Calculations on monoclinic Ba4Ta2O9 (space group C2/c) with hybrid DFT (HSE06) yield a calculated smallest direct band-gap energy Eg,dir of 5.07 eV, a calculated band gap including spin-orbit coupling of 5.03 eV, a ρ_calc of 6.99 g/cm^3 and a formation energy ΔEcp relative to the most competing phases of 31 meV/atom.
With hybrid DFT (HSE06), we obtain for Sr2AsBr (space group R-3m) a calculated smallest direct band-gap energy Eg,dir of 2.08 eV.
With hybrid DFT (HSE06), we obtain for monoclinic chromium(II,III) fluoride (Cr2F5) (space group C2/c) a calculated smallest direct band-gap energy Eg,dir of 3.20 eV.
Calculations on chalcopyrite silver indium sulfide (space group I-42d) with hybrid DFT (HSE06) yield a calculated smallest direct band-gap energy Eg,dir of 1.47 eV. Experiment gives AgInS2 (I-42d) a band gap of 1.87 eV (tetragonal chalcopyrite).
Calculations on tetragonal In3AlP4 (space group I-42m) with hybrid DFT (HSE06) yield a calculated smallest direct band-gap energy Eg,dir of 2.00 eV, a calculated band gap including spin-orbit coupling of 1.97 eV, a ρ_calc of 4.24 g/cm^3 and a formation energy ΔEcp relative to the most competing phases of 5 meV/atom. Experimentally, In3AlP4 (alloy, P63mc) has a band gap of 2.05 eV (nanostructure, 300 K, cathodoluminescence).
Calculations on Ba3CeSe7 (space group Imm2) with hybrid DFT (HSE06) yield a calculated smallest direct band-gap energy Eg,dir of 1.84 eV.
Calculations on orthorhombic Zn4MnSe4S (space group Imm2) with hybrid DFT (HSE06) yield a calculated smallest direct band-gap energy Eg,dir of 2.69 eV and a calculated band gap including spin-orbit coupling of 2.63 eV.
Calculations on SrZnSe2 (space group Amm2) (no spin) with r2SCAN+rVV10 yield a calculated smallest direct band-gap energy Eg,dir of 1.67 eV.
With hybrid DFT (HSE06), we obtain for calcium-ferrite-type CaGa2O4 (space group Pnma) a calculated smallest direct band-gap energy Eg,dir of 5.22 eV.
With hybrid DFT (HSE06), we obtain for tetragonal Mg2CdZn2Te5 (space group I-4m2) a calculated smallest direct band-gap energy Eg,dir of 2.33 eV.
Calculations on CdGeO3 ilmenite (space group R-3) with hybrid DFT (HSE06) yield a calculated smallest direct band-gap energy Eg,dir of 3.52 eV.
Calculations on La2MgMnO6 (space group R-3) with hybrid DFT (HSE06) yield a calculated smallest direct band-gap energy Eg,dir of 4.22 eV.
With hybrid DFT (HSE06), we obtain for monoclinic LiSrMgSiN3 (space group C2/m) a calculated smallest direct band-gap energy Eg,dir of 4.35 eV.
Calculations on monoclinic Sr2TbRuO6 (space group P21/c) with hybrid DFT (HSE06) (remark: 4f levels left out) yield a calculated smallest direct band-gap energy Eg,dir of 2.56 eV.
Calculations on chalcopyrite CuAlSe2 (space group I-42d) with hybrid DFT (HSE06) yield a calculated smallest direct band-gap energy Eg,dir of 2.28 eV, a calculated band gap including spin-orbit coupling of 2.24 eV, a ρ_calc of 4.70 g/cm^3 and a formation energy ΔEcp relative to the most competing phases of -77 meV/atom. When it is measured, the band gap is 2.67 eV (chalcopyrite, 298 K), the band gap is 2.7 eV (chalcopyrite, direct) and the density is 4.7 g/cm³ (chalcopyrite).
With r2SCANh, we obtain for tetragonal Hg2SnGeP4 (space group I-4) a calculated smallest direct band-gap energy Eg,dir of 0.68 eV, a calculated band gap including spin-orbit coupling of 0.67 eV, a ρ_calc of 6.28 g/cm^3 and a formation energy ΔEcp relative to the most competing phases of 10 meV/atom.
With hybrid DFT (HSE06), we obtain for beta-lithium gallate a calculated smallest direct band-gap energy Eg,dir of 5.12 eV. Experiment gives it a band gap of 5.2 eV.
Calculations on In2F3 (space group C2/m) with hybrid DFT (HSE06) yield a calculated smallest direct band-gap energy Eg,dir of 2.63 eV and a calculated band gap including spin-orbit coupling of 1.57 eV.
With hybrid DFT (HSE06), we obtain for trigonal indium tellurate (In2TeO6) (space group P321) a calculated smallest direct band-gap energy Eg,dir of 3.20 eV.
Calculations on rhombohedral BiSc(BO3)2 (space group R-3) with hybrid DFT (HSE06) yield a calculated smallest direct band-gap energy Eg,dir of 5.34 eV.
Calculations on monoclinic Mg2NbN3 (space group C2/c) with hybrid DFT (HSE06) yield a calculated smallest direct band-gap energy Eg,dir of 2.52 eV.
Calculations on monoclinic NaSrHfTaO6 (space group Pc) with hybrid DFT (HSE06) yield a calculated smallest direct band-gap energy Eg,dir of 4.94 eV.
Calculations on BaBiBS4 (space group C2/m) with hybrid DFT (HSE06) yield a calculated smallest direct band-gap energy Eg,dir of 2.92 eV and a calculated band gap including spin-orbit coupling of 2.46 eV. Experiment gives it a band gap of 2.34 eV (experimental value quoted from Geng et al.).
Calculations on monoclinic gadolinium oxide (space group C2/m) with hybrid DFT (HSE06) yield a calculated smallest direct band-gap energy Eg,dir of 5.29 eV and a calculated band gap including spin-orbit coupling of 5.27 eV. As measured, it has an optical gap of 5.1 eV (roughly, at an unstated temperature, by electron energy-loss spectroscopy, on a thinned polycrystal).
Calculations on orthorhombic NaPbF3 (space group Pnma) with hybrid DFT (HSE06) yield a calculated smallest direct band-gap energy Eg,dir of 5.85 eV.
With hybrid DFT (HSE06), we obtain for B4 magnesium selenide a calculated smallest direct band-gap energy Eg,dir of 3.69 eV and a calculated band gap including spin-orbit coupling of 3.58 eV. Experimentally, MgSe (zincblende, F-43m) has a band gap of 4.0 eV.
Calculations on stillwellite-type BaBAsO5 with hybrid DFT (HSE06) yield a calculated smallest direct band-gap energy Eg,dir of 5.87 eV, a ρ_calc of 4.56 g/cm^3 and a formation energy ΔEcp relative to the most competing phases of -24 meV/atom.
Calculations on C40 tungsten disilicide with hybrid DFT (HSE06) yield a calculated smallest direct band-gap energy Eg,dir of 1.14 eV and a calculated band gap including spin-orbit coupling of 0.40 eV. As measured, WSi2 (hexagonal, P6222) has a band gap of 0.4 eV (film, thermal gap from intrinsic region above 800 K, metastable phase, sheet resistivity vs temperature).
With hybrid DFT (HSE06), we obtain for rhombohedral Y2GeCl2 (space group R-3m) a calculated smallest direct band-gap energy Eg,dir of 1.05 eV.
With hybrid DFT (HSE06), we obtain for orthorhombic BaAu2SiSe4 (space group I222) a calculated smallest direct band-gap energy Eg,dir of 1.93 eV, a calculated band gap including spin-orbit coupling of 1.60 eV, a ρ_calc of 6.45 g/cm^3 and a formation energy ΔEcp relative to the most competing phases of -8 meV/atom.
With hybrid DFT (HSE06), we obtain for trigonal CsSc(SO4)2 (space group P-3m1) a calculated smallest direct band-gap energy Eg,dir of 6.25 eV.
Calculations on rhombohedral BiScTe3 (space group R3m) with hybrid DFT (HSE06) yield a calculated smallest direct band-gap energy Eg,dir of 1.45 eV.